Task: estimate the r2SCAN+rVV10 result for Sb$_{3}$AsTe$_{3}$ in P2$_{1}$/m, no. 11.
Answer: atomic volume 31.4 Å3/atom

Measurements on BaSm2NiO5 (Immm) find a volume of 14.36 Å³/atom (diffraction).
Q: What does r2SCAN+U give for BaSm$_{2}$NiO$_{5}$ in Immm, no. 71?
A: The atomic volume is 14.4 Å3/atom.

Q: What does r2SCAN give for C15b ZrNi$_{5}$?
A: The atomic volume is 12.2 Å3/atom.

Task: estimate the r2SCAN result for Ir$_{3}$Zn$_{2}$Si in P$\bar{3}$m1, no. 164.
Answer: atomic volume 13.2 Å3/atom

Q: What does r2SCAN give for ZrCuIn in F$\bar{4}$3m, no. 216?
A: The atomic volume is 19.9 Å3/atom.

Task: estimate the r2SCAN result for Ti$_{3}$TaGe$_{2}$C$_{2}$ in P3m1, no. 156.
Answer: atomic volume 13.5 Å3/atom

Task: estimate the r2SCAN result for wolframite-type GaTaO$_{4}$ in P2/c, no. 13.
Answer: atomic volume 10.6 Å3/atom

Q: What does r2SCAN give for Hf$_{2}$Co$_{7}$ in Fmmm, no. 69?
A: The atomic volume is 12.8 Å3/atom.

Q: What does r2SCAN+rVV10 give for Fe2Co2Al in R-3m?
A: The atomic volume is 11.5 Å3/atom.

Q: What does revTPSS give for PdAg$_{2}$ in P$\bar{3}$m1, no. 164?
A: The atomic volume is 15.8 Å3/atom.

Q: What does r2SCAN give for Ba3Cr2WO9 in P63/mmc?
A: The atomic volume is 13.2 Å3/atom.

Q: What does r2SCAN give for NiAs-type BaO?
A: The atomic volume is 20.5 Å3/atom.

Q: What does r2SCAN+rVV10 give for MgSb$_{2}$Se$_{4}$ in Cmc2$_{1}$, no. 36?
A: The atomic volume is 26.9 Å3/atom.

Task: estimate the r2SCAN+rVV10 result for Al$_{2}$SeS$_{2}$ in Cc, no. 9.
Answer: atomic volume 22.7 Å3/atom

Task: estimate the r2SCAN+rVV10 result for BiIn2Se4I in Pnma.
Answer: atomic volume 29.6 Å3/atom

Task: estimate the r2SCAN result for NiTaO4 in Cmmm.
Answer: atomic volume 10.7 Å3/atom